Formula & Space group & Case & Method & Remark & Result & measured \\
\hline
PdTe2 & Pa-3 & - & PBE & - & atomic volume 24.9 Å³ per atom & PdTe2 (P-3m1): volume 23.90 Å³/atom (113 K, diffraction) \\
ZrS & P4/nmm & (001) in-plane biaxial strain of -0.75% & revPBE & - & DOS near EF (about ±0.2 eV) 0.716 states/eV per atom; E_strained − E_unstrained 1.841 meV/atom; mean in-plane stress σ∥ (positive = tensile) -2.105 GPa & - \\
Pb3ZrTi2O9 & Cmmm & - & r²SCAN & - & theoretical energy band gap 2.44 eV & - \\
ordered Ga0.5Al1.5O3 & R3 & (0001) in-plane biaxial strain of +0.8% & PBE & - & directionally averaged hole effective mass (harmonic mean) 1.964 mₑ; E_strained − E_unstrained 1.693 meV/atom; mean in-plane stress σ∥ (positive = tensile) 4.035 GPa & - \\
AuVO2 & R-3m & uniaxially strained by +2.25% along [0001] & rVV10 & - & DOS near EF (about ±0.2 eV) 0.419 states/eV per atom; average electron speed at the Fermi level 3.030 10⁵ m/s; spin polarization near the Fermi level 72.87 %; maximum local spin moment 0.763 μ_B & - \\
sulvanite-type Cu3TaSe4 & P-43m & uniaxially strained by -0.5% along [111] & PBE & - & atomic volume 23.3 Å³ per atom & - \\
NbP & P-6m2 & on the lattice of MoP & AM05 & - & theoretical energy band gap 0.00 eV & unstrained NbP (non-centrosymmetric tetragonal, I41md): band gap 0 eV (metallic, no gap) \\
NaFe2O3 & P-3m1 & uniaxially strained by +1.5% along [1-100] & MACE-MPA-0 (machine-learned potential) & not the ground state & E_strained − E_unstrained 1.060 meV/atom; uniaxial stress (tension positive) 2.058 GPa & - \\